DFT results

| Formula | Space group | measured | Functional | Cell volume per atom [A^3/atom] |
|---|---|---|---|---|
| tetragonal FeCoAg₂ | P4mm | - | r²SCAN | 14.3 |
| orthorhombic BiSb₂Se₅ | Pnnm | - | r2SCAN+rVV10 | 28.1 |
| orthorhombic Ni₂CrSe₃ | Pmmn | - | r2SCAN+rVV10 | 19.3 |
| tetragonal CaTa₂Ni₄ | I4/mmm | - | r²SCAN | 15.7 |
| monoclinic IrTeF₇ | P2/c | - | r2SCAN+rVV10 | 12.7 |
| rhombohedral NaMoO₂ | R3̄m | - | r2SCAN+U | 11.7 |
| Ca3MoO5 | Cc | - | r²SCAN | 13.1 |
| cubic K₄Sr₄TiNb₄Tc₃O₂₄ | P4̄3m | - | r²SCAN | 12.5 |
| monoclinic HgZn₂Te₃ | Cc | - | r2SCAN+rVV10 | 30.1 |
| InThMo2N5 | P3 | - | r2SCAN+rVV10 | 12.6 |
| hexagonal AgAuCF₆ | P6₃mc | - | r2SCAN+rVV10 | 15.6 |
| Nb2Mn3Fe | P63/mmc | - | r²SCAN | 13.9 |
| orthorhombic La₃AgO₅ | Pnma | - | r²SCAN | 16.8 |
| hexagonal ScF₃ | P6₃22 | ScF3 (Pm-3m): volume 16.15 Å³/atom (300 K, diffraction) | r²SCAN | 13.6 |
| monoclinic WO₂ | P2₁/c | volume 11.09 Å³/atom (diffraction) | r2SCAN+U | 12.0 |
| SnMoO3 | P-1 | - | r2SCAN+rVV10 | 14.9 |
| rhombohedral B₆C | R3̄m | B6C (Cmcm): volume 8.21 Å³/atom (diffraction) | r²SCAN | 7.2 |
| Al2WO6 | P-31m | - | HSE06 | 9.2 |
| monoclinic OsNbO₄ | P2₁ | - | r²SCAN | 11.2 |
| cubic Fe₂NbIn | Fm3̄m | - | r2SCAN+rVV10 | 15.1 |
| trigonal BaGeTeO₆ | P312 | - | r²SCAN | 14.7 |
| monoclinic SiTeS | Cc | - | r2SCAN+rVV10 | 27.9 |
| tetragonal Hf₂TaWTc₃Zn | P4mm | - | r²SCAN | 16.5 |
| triclinic BeGeW₂Te₆ | P1̄ | - | r2SCAN+rVV10 | 27.3 |